BaSrIrO4 in I4mm (strained +1.5% in shear between [100] and [001]) was studied in revPBE, where its N(E) within ~0.2 eV of E_F equals 0.531 states/eV per atom.
L12 NbIr3 was studied in PBE, where its C44 equals 246.1 GPa.
AuCuSn8 in C222 was studied in SevenNet-l3i5 (machine-learned potential), where its volume equals 25 A^3/atom.
Within PBE, Al2AsSb in P3m1 is found to have a m_e* of 0.11 m_e.
LaAuTi2O6 in P4/mmm was studied in PBE (remark: doubtful), where its hole eff. mass (directional harmonic avg.) equals 1.351 m_e.
Within MACE-MPA-0 (machine-learned potential), Mo2RhNiAl4 in R-3m (at 8 gigapascals) is found to have a volume of 13 A^3/atom.
ZrO2 (zirconium(IV) oxide) in Fm-3m (in the CeO2 lattice) was studied in PBE, where its m_e* equals 1.03 m_e.
InGaS2 in P-6m2 (-0.75% uniaxial strain parallel to [1-100]) was studied in HSE06@PBE, where its theoretical lowest direct bandgap equals 1.866 eV.
SrCaZr2O6 in Imm2 was studied in SevenNet-l3i5+D3(BJ) (machine-learned potential), where its volume equals 14 A^3/atom.
Within r2SCAN, Al in Fm-3m is found to have a volume of 16 A^3/atom. Experiment gives it a volume of 16.41 Å³/atom (diffraction).
BaC2 in I4/mmm (on the lattice of SrC2) was studied in GW (G₀W₀@PBE), where its theoretical lowest direct bandgap equals 3.479 eV.
Within LDA, Mo4As3P in C2 (+1% equibiaxial strain in (100)) is found to have a largest Mo–ligand distance in the first coordination shell of 2.567 Å and a strain along the (100) plane normal of -0.564 %.
Within AM05, Sr2CdOsO6 in Fm-3m is found to have a N(E) within ~0.2 eV of E_F of 0.409 states/eV per atom, a spin polarisation near the Fermi level of 86.43 % and a largest on-site spin moment of 1.160 μ_B.
Within PBE, a free-standing 2D crystal of WS2 (tungsten(IV) sulfide) is found to have a theoretical lowest direct bandgap of 1.832 eV.
Within PBEsol, Li2FeSe3 in Cm is found to have a crystallographic density D_x of 3.982 g/cm³, a mean nearest-neighbour distance of 2.366 Å, a cell parameter a of 7.604 Å, a cell parameter along the b axis of 12.51 Å, a unit-cell parameter c of 5.375 Å and a conventional unit cell angle β of 90.05 °.
Within r2SCAN, Rb2GeS3 in C2/m (+3% equibiaxial strain in (001)) is found to have a theoretical lowest direct bandgap of 2.725 eV.